- Ga2S2Te [No. 139]: DFT-PBEsol mean atomic volume 19.2 Å³/atom
- Ir: DFT-PBE K0 361 GPa [experiment: bulk modulus 355 GPa]
- Ge5Si3 [No. 156]: GW (G0W0 from PBEsol) computed lowest direct bandgap 0.856 eV
- Hf2ZrN2 [No. 166], (10-10) in-plane biaxial strain of +2.4%: DFT-PBE mean density of states in a window of roughly ±0.2 eV centred on EF 0.400 states/eV per atom, strain energy per atom 20.88 meV per atom, average of the two in-plane principal stresses (tension taken as positive) 9.519 GPa
- Sn4GeSe10 [No. 164], under uniaxial strain of -1.2% in the [1-100] direction: PBE+D3(BJ) strain energy per atom 1.059 meV per atom, σ_uniaxial (tensile > 0) -1.107 GPa
- WC-type VN [No. 187]: DFT-PBE Fermi-surface average of vF 2.503 10⁵ m/s, arithmetic mean of the Voigt and Reuss shear moduli 260.0 GPa, modulus of elasticity (Hill average) 618.7 GPa, C11 623.2 GPa, C12 187.5 GPa, C13 124.7 GPa [experiment: VN (Fm-3m): shear modulus 159 GPa (isotropic average); VN (NaCl type, Fm-3m): Young's modulus 357 GPa]
- CdS [No. 186]: DFT-PBE lowest Γ-point phonon frequency excluding acoustic modes (imaginary reported as negative) 34.63 cm-1
- Hf2Si4C5 [No. 166], constrained to the Ti2Si4C5 lattice: rVV10 mean distance to the closest neighbouring atom 1.960 angstrom, mean distance between the hafnium site and the 3 closest atoms 2.192 angstrom
- HfSi [No. 65], constrained to the TiSi lattice: DFT-PBEsol mean density of states in a window of roughly ±0.2 eV centred on EF 0.328 states/eV per atom
- InF3 [No. 167], under 15 GPa: DFT-r2SCAN lowest Γ-point phonon frequency excluding acoustic modes (imaginary reported as negative) 43.08 cm-1
- Fe2SiP [No. 26], ferromagnetic (001) planes stacked antiferromagnetically: DFT-PBE mean density of states in a window of roughly ±0.2 eV centred on EF 0.766 states/eV per atom, highest spin magnetic moment among all atomic sites 0.818 μB, relative energy vs. the run started from ferromagnetic order 8.08 meV per Fe atom
- Ca2Mg2Fe6O13 [No. 6]: PBE+U formation energy from the elements -2.04 eV/atom
- TlSe [P63/mmc], +1% biaxial strain in the (0001) plane: rSCAN mean atomic volume 33.5 Å³/atom [experiment: unstrained TlSe (I4/mcm): volume 28.02 Å³/atom (diffraction)]
- TaMnRuAl [No. 216], (001) in-plane biaxial strain of -1.5%: vdW-DF-cx mean atomic volume 13.6 Å³/atom
- γ-Si3N4: GFN1-xTB (tight binding) K0 245 GPa [experiment: bulk modulus 308 GPa (γ)]
- W3MoO12 [No. 75], (001) in-plane biaxial strain of -0.75%: DFT-PBE (remark: doubtful) unit-cell edge length c 8.152 angstrom
- Mg4GeSiO8 [No. 216], constrained to the Mg4SnSiO8 lattice: DFT-PBEsol K0 128 GPa
- Nb4BPTe2 [No. 164]: DFT-PBE mean density of states in a window of roughly ±0.2 eV centred on EF 0.574 states/eV per atom
- ZrNb7N8 [No. 12]: DFT-PBE formation energy from the elements -1.12 eV/atom
- GaAlSb2 [Cm]: DFT-PBE mean density of states in a window of roughly ±0.2 eV centred on EF 0.401 states/eV per atom
- Li6S2HI [No. 5], (001) in-plane biaxial strain of -3%: DFT-PBEsol effective mass of electrons 0.45 m_e
- GaAl2BN4 [No. 156], under 12 GPa: DFT-PBEsol lattice parameter a 2.960 angstrom, unit-cell edge length c 9.628 angstrom, mass per unit volume 4.330 g/cc, mean distance to the closest neighbouring atom 1.745 angstrom, minimum distance from Ga to its nearest neighbors 1.864 angstrom, d_max from Ga to its first coordination shell 1.900 angstrom
- Ni9Al3C [No. 123], (001) in-plane biaxial strain of +1.2%: DFT-PBE strain energy per atom 2.185 meV per atom, average of the two in-plane principal stresses (tension taken as positive) 2.687 GPa
- K2TaNbO6 [No. 225]: PW91 (remark: doubtful: it includes the strain energy of another functional's geometry) formation energy from the elements -2.63 eV/atom